Calculated properties

Formula & Space group & Case & Functional & Remark & Result & observed \\
\hline
Cu$_2$RhIrO$_4$ & R$\bar{3}$m, No. 166 & interstitial H atom & r2SCAN, against HSE06's band edges & - & donor level below the CBM 1.81 eV; trap depth of the deepest defect level, relative to the nearest band edge 0.32 eV & - \\
PaAl$_4$ & Cmcm, No. 63 & - & r2SCAN & - & cell volume per atom 19.1 Å3/atom & - \\
H2N–Si–Si–H dimers at −1% strain & - & - & Quantum ESPRESSO (PBE, equivalent core) & - & N 1s binding energy shift 0.07 eV; ΔBE(Si 2p, left atom) 0.73 eV; 2p core-level shift (CLS) of the right-hand silicon atom 0.29 eV & - \\
Rb6B16N16Te3 & P312 & - & r2SCAN & - & E$_f$ -1.30 eV/atom & - \\
GaInAsSb on InAs at −0.5% strain, cation first & - & - & VASP (PBE) & positive if it keeps its carrier in the second material & valence band edge offset -0.298 eV; conduction band edge offset 0.170 eV & - \\
vacancy-ordered double perovskite cesium hafnium chloride & - & - & r2SCAN+rVV10 & - & cell volume per atom 30.3 Å3/atom & - \\
BaGe & Cmcm & - & r2SCAN+rVV10 & - & ρ 5.38 g/cc; energy relative to competing phases -33 meV/atom; cohesive energy E$_c$ 3.89 eV/atom; density of states at the Fermi level 0.24 per eV per atom & - \\
3R-molybdenum disulfide & - & - & HSE06 & - & calculated direct gap E$_g$^dir 2.14 eV & - \\
spinel cadmium aluminum selenide & - & As on the Se site & r2SCAN, against HSE06's band edges & - & trap depth of the deepest defect level, relative to the nearest band edge 0.89 eV; dopant acceptor ionisation energy (E$_a$ − E$_v$) 0.89 eV & - \\
Ba$_2$RuH$_6$ & Fm$\bar{3}$m, No. 225 & - & r2SCAN & - & ρ 4.89 g/cc; energy relative to competing phases -191 meV/atom; cohesive energy E$_c$ 3.38 eV/atom & - \\
Cu$_2$SO$_4$ (copper(I) sulfate) & Fddd, No. 70 & face: (0 1 0) & r2SCAN, with faces that PET-OMat relaxed and DFT didn't & - & E$_f$ of a 5 nm particle (ML-relaxed slabs, no DFT relaxation) -0.956 eV/atom & - \\
CaGaSiH & P3m1, No. 156 & (11$\bar{2}$0)-oriented surface & r2SCAN+rVV10 & - & γ$_{surf}$ 1.09 J/m2 & - \\
cubic antiperovskite Ca$_3$GeO & Pm$\bar{3}$m, No. 221 & - & r2SCAN & - & calculated direct gap E$_g$^dir 0.24 eV & Ca3GeO (Imma): optical gap = 0.8 eV (from a Tauc plot for a direct gap, at room temperature, by diffuse reflectance, on a pressed powder) \\
rosiaite (lead metaantimonate) & - & - & HSE06+D3 & - & cell volume per atom 14.3 Å3/atom & volume = 14.49 Å³/atom (diffraction) \\
MgTiIr2Sb2 & P-4m2 & - & r2SCAN & - & cell volume per atom 19.8 Å3/atom & - \\
Zr$_2$AsS$_2$ & R$\bar{3}$m, No. 166 & - & r2SCAN+rVV10 & - & ρ 4.89 g/cc; energy relative to competing phases 78 meV/atom; cohesive energy E$_c$ 5.81 eV/atom; density of states at the Fermi level 0.42 per eV per atom & - \\
C in Si(001) at +2.4% strain under As at Δμ = −0.38 eV & - & - & r2SCAN & - & excess surface free energy per unit area 0.894 J/m2; chemical potential at which the surface clears -0.909 eV; mean surface stress 1.99 N/m; distance in chemical potential to a phase boundary 0.49 eV & - \\
LiCrS$_2$ & P$\bar{3}$m1, No. 164 & face: (0 0 1) & PET-OMat, on slabs that it relaxed and DFT didn't & - & weighted surface energy of the Wulff shape (slabs relaxed by MLIP only) 0.59 J/m2; percentage of total facet area on the dominant form of the equilibrium habit, from slabs relaxed by a machine-learned force field (MLFF) alone 56 %; equilibrium morphology flatness (slabs optimized with a machine-learning force field alone) 1.33; equilibrium morphology elongation from slabs optimized solely with a machine-learned force field 1; Wulff particle sphericity Ψ (slabs relaxed by MLFF only) 0.89; relative area of {001} on the equilibrium crystal shape (ECS), from slabs optimised with an ML interatomic potential alone 8 % & - \\
CaRh$_2$O$_4$ & P2$_1$/m, No. 11 & ion: Ca, by: vacancy, directions: 1 & r2SCAN (on a learned potential's structures, which DFT didn't relax again where its forces were small, with any size correction from that potential's own relaxations) & - & Ca migration energy E$_m$ (vacancy mechanism) 0.53 eV & - \\
Al$_3$BC$_3$ & P6$_3$/mmc, No. 194 & (10$\bar{1}$0)-oriented surface & G0W0 from r2SCAN, with the vacuum from r2SCAN & - & IP (G0W0, most stable surface) 5.71 eV; depth of the G0W0 quasiparticle conduction band edge below the vacuum level 2.63 eV & - \\
TlNbF$_6$ & R$\bar{3}$, No. 148 & - & r2SCAN & - & E$_f$ -3.10 eV/atom & - \\
BaThO$_3$ (barium thorate) & Pnma, No. 62 & - & HSE06 & - & calculated E$_g$ 5.56 eV & - \\
La$_3$AsS$_3$ & Pnma, No. 62 & - & HSE06 & - & calculated E$_g$ 0.82 eV & - \\
CaLuAg$_2$ & Fm$\bar{3}$m, No. 225 & - & r2SCAN & - & cell volume per atom 23.2 Å3/atom & - \\
Rh2Sb & Pnma & (100) surface & PET-MAD, on structures that it relaxed and DFT didn't & on (100), nearest to Rh & H$_2$ dissociation barrier from the adsorbed state, with energies and relaxed structures from a machine-learned interatomic potential 0.10 eV; MLIP transition-state energy for H$_2$ dissociation on MLIP-relaxed structures -0.67 eV; MLIP energy of adjacent coadsorbed H$_2$ fragments (MLIP-relaxed structures) -0.67 eV & - \\
ThSnF$_8$ & P4bm, No. 100 & - & r2SCAN+rVV10 & - & cell volume per atom 14.9 Å3/atom & - \\
SrMnO$_4$(NO$_3$) & R3m, No. 160 & - & r2SCAN+rVV10 & - & cell volume per atom 16.5 Å3/atom & - \\
(103)-oriented tetragonal Sn$_{2}$Ni$_{2}$Nd surface & I4/mmm & - & RPBE & - & H adsorption energy (RPBE) -0.03 eV; N adsorption energy (RPBE) 0.28 eV; DFT-RPBE ΔΔE_ads(H − N) -0.30 eV & - \\
GaOCl (gallium oxychloride) & P4/nmm, No. 129 & - & r2SCAN+rVV10 & - & magnetization M 0.00 Bohr magnetons per atom & - \\
TlGeF7 & P2/m & - & r2SCAN+rVV10 & - & calculated direct gap E$_g$^dir 2.85 eV & - \\
Σ5(310) GB in W with two B solutes & - & - & VASP (PBEsol) & - & ideal work of separation 6.89 J/m2; expansion normal to the grain boundary 0.463 Å & - \\
La$_3$CuGeSe$_7$ & P6$_3$, No. 173 & - & r2SCAN & - & ρ 5.89 g/cc; energy relative to competing phases -46 meV/atom; cohesive energy E$_c$ 4.74 eV/atom & - \\